Simulation summary

Measurements on Na2HgO2 (I4/mmm) find a = 3.42, c = 13.32 Å (diffraction). We ran PBEsol on Na2HgO2 (I4/mmm) and found that its lattice constant a is 3.408 Å, its lattice constant c is 13.31 Å, its density is 5.985 g/cm³ and its mean distance to the nearest neighbour is 2.119 Å.
Measurements on YB6 (Pm-3m) find a = 4.102 Å (polycrystal) and a density of 3.72 g/cm³ (cubic, theoretical density). When YB6 (yttrium hexaboride) (Pm-3m) is calculated with PBEsol, the lattice constant a is 4.077 Å, the density is 3.767 g/cm³ and the mean distance to the nearest neighbour is 1.817 Å.